Calculated properties

With optB88-vdW, we obtain for beta-Ti3Au (Pm-3n) a V/N of 16 Å³ per atom. When it is measured, the volume is 16.54 Å³/atom (diffraction).
With DFT (r2SCAN), we obtain for YbB6 (Pm-3m) a V/N of 10 Å³ per atom.
With PET-OMATPES (a learned potential that was trained on r²SCAN), at its own relaxed structure and not DFT's, we obtain for Ni2TaAl (Fm-3m, no. 225) a V/N of 13 Å³ per atom.
Calculations on CsSCN (Pnma, no. 62) with r²SCANh yield a V/N of 27 Å³ per atom. When it is measured, the volume is 26.31 Å³/atom (diffraction).